Simulation summary

GGA-PBEsol predicts that rock-salt BaS (Fm-3m) (-1% uniaxial strain along [001]) (remark: without LO-TO splitting) has a highest-frequency Γ mode without LO–TO splitting of 161 cm-1. Experiment gives unstrained BaS (Fm-3m) a highest zone-centre phonon of 150 cm⁻¹ (infrared reflection TO mode).
SevenNet-0 (machine-learned potential) predicts that orthorhombic KYHf₂O₆ (Amm2) (remark: without LO-TO splitting) has a highest-frequency Γ mode without LO–TO splitting of 761 cm-1.
GGA-PBE gives an atomically thin sheet of PtSe₂ (platinum diselenide) (constrained to the HfSe₂ lattice) (remark: without LO-TO splitting) a highest-frequency Γ mode without LO–TO splitting of 222 cm-1.
GGA-PBE gives an atomically thin sheet of InSbSeTe₂ (remark: without LO-TO splitting) a highest-frequency Γ mode without LO–TO splitting of 173 cm-1.
SevenNet-0 (machine-learned potential) predicts that an atomically thin sheet of NbSe₂ (niobium diselenide) (biaxially strained in plane by +1.2%) (remark: without LO-TO splitting) has a highest-frequency Γ mode without LO–TO splitting of 266 cm-1.
MACE-MPA-0 (machine-learned potential) gives monoclinic Ge₂CO₆ (C2) (remark: without LO-TO splitting) a highest-frequency Γ mode without LO–TO splitting of 954 cm-1.
GGA-PBE gives wurtzite gallium(III) arsenide (P6₃mc) (remark: without LO-TO splitting) a highest-frequency Γ mode without LO–TO splitting of 258 cm-1. Measurements on GaAs (P63mc) find a highest zone-centre phonon of 267 cm⁻¹ (nanostructure, Raman scattering at room temperature).
PET-OMat-S (machine-learned potential) gives cubic Al₃Zn (Pm3̄m) (remark: without LO-TO splitting) a highest-frequency Γ mode without LO–TO splitting of 291 cm-1.
PBE+D3(BJ) predicts that rhombohedral MgI₂ (magnesium iodide) (R3̄m) ((0001)-plane biaxial strain: +1.5%) (remark: without LO-TO splitting) has a highest-frequency Γ mode without LO–TO splitting of 257 cm-1.
r2SCAN meta-GGA gives CsCl-type nickel monoaluminide (remark: without LO-TO splitting) a highest-frequency Γ mode without LO–TO splitting of 310 cm-1.
MACE-MPA-0 (machine-learned potential) predicts that CuPt-ordered In₀.₅Ga₀.₅P ((0001)-plane biaxial strain: +3%) (remark: without LO-TO splitting) has a highest-frequency Γ mode without LO–TO splitting of 335 cm-1. In the lab, unstrained In0.5Ga0.5P (alloy, F-43m) shows a highest zone-centre phonon of 372 cm⁻¹ (infrared transmission).
GGA-PBE predicts that potassium magnesium trifluoride fluoroperovskite ((110)-plane biaxial strain: +0.5%) (remark: without LO-TO splitting) has a highest-frequency Γ mode without LO–TO splitting of 427 cm-1. In experiments on unstrained KMgF3 (Pm-3m), the highest zone-centre phonon is 456.7 cm⁻¹ (single crystal, infrared reflectivity at room temperature).
r2SCAN meta-GGA gives rhombohedral ordered Cd₀.₂Mg₀.₈S₀.₆Se₀.₄ (R3m) (remark: without LO-TO splitting) a highest-frequency Γ mode without LO–TO splitting of 395 cm-1.
GGA-PBE gives LiCoF4 (P21/c) (-2% uniaxial strain along [100]) (remark: not the ground state; without LO-TO splitting) a highest-frequency Γ mode without LO–TO splitting of 566 cm-1.
DFT-LDA predicts that an atomically thin sheet of HgCl₂ (mercury dichloride) (remark: without LO-TO splitting) has a highest-frequency Γ mode without LO–TO splitting of 233 cm-1.
MACE-MPA-0 (machine-learned potential) predicts that tetragonal MnFe₂Pt₉ (P4/mmm) (remark: without LO-TO splitting) has a highest-frequency Γ mode without LO–TO splitting of 200 cm-1.
PET-OMat-S (machine-learned potential) predicts that trigonal Sn₂GeSeTe₂ (P3m1) (remark: without LO-TO splitting) has a highest-frequency Γ mode without LO–TO splitting of 157 cm-1.
AM05 gives tetragonal LiAg₆Cd (P4/mmm) (remark: without LO-TO splitting) a highest-frequency Γ mode without LO–TO splitting of 357 cm-1.
GGA-PBEsol predicts that trigonal InAl₂N₃ (P3m1) ((0001)-plane biaxial strain: -4.5%) (remark: without LO-TO splitting) has a highest-frequency Γ mode without LO–TO splitting of 829 cm-1.
SevenNet-0+D3(BJ) (machine-learned potential) predicts that 1T-tin(IV) selenide ((0001)-plane biaxial strain: -3%) (remark: without LO-TO splitting) has a highest-frequency Γ mode without LO–TO splitting of 207 cm-1.
MACE-MPA-0 (machine-learned potential) gives Pb2ZrHfO6 (P4mm) (remark: without LO-TO splitting) a highest-frequency Γ mode without LO–TO splitting of 726 cm-1.
GGA-PBEsol predicts that tetragonal In₃PAs₂ (I4̄m2) ((001)-plane biaxial strain: +3%) (remark: without LO-TO splitting) has a highest-frequency Γ mode without LO–TO splitting of 284 cm-1.
EAM (force field) gives hcp Ag (P63/mmc) (+0.5% uniaxial strain along [0001]) (remark: without LO-TO splitting) a highest-frequency Γ mode without LO–TO splitting of 163 cm-1.
GGA-PBEsol gives Sc2NbSbO8 (Cm) (remark: without LO-TO splitting) a highest-frequency Γ mode without LO–TO splitting of 854 cm-1.
GGA-PBE gives B1 hafnium monocarbide (-3% (001) biaxial strain, out-of-plane dimension fixed) (remark: without LO-TO splitting) a highest-frequency Γ mode without LO–TO splitting of 517 cm-1.
MACE-MPA-0 (machine-learned potential) gives tetragonal Ba₃HfSn₂O₉ (P4/mmm) (remark: without LO-TO splitting) a highest-frequency Γ mode without LO–TO splitting of 667 cm-1.
GGA-PBE gives hexagonal ordered Ta₀.₅Nb₀.₅P (P6̄m2) (remark: without LO-TO splitting) a highest-frequency Γ mode without LO–TO splitting of 394 cm-1.
GGA-PBEsol predicts that orthorhombic TiTaC₂ (Pmmn) (ε_[100] = +1.6%, uniaxial) (remark: without LO-TO splitting) has a highest-frequency Γ mode without LO–TO splitting of 662 cm-1.
DFT-LDA gives hexagonal MoCrS₄ (P6̄m2) ((0001)-plane biaxial strain: -1.2%) (remark: without LO-TO splitting) a highest-frequency Γ mode without LO–TO splitting of 512 cm-1.
PBE+D3(BJ) predicts that hexagonal B₂NP (P6̄m2) (under 2 GPa) (remark: without LO-TO splitting) has a highest-frequency Γ mode without LO–TO splitting of 1361 cm-1.
MACE-MPA-0 (machine-learned potential) predicts that orthorhombic Ba₃In₂O₃Te₃ (Imm2) (remark: without LO-TO splitting) has a highest-frequency Γ mode without LO–TO splitting of 548 cm-1.
GFN1-xTB (tight binding) predicts that SnSiGe2 (P-4m2) (+3.6% uniaxial strain along [001], other dimensions held) (remark: without LO-TO splitting) has a highest-frequency Γ mode without LO–TO splitting of 303 cm-1.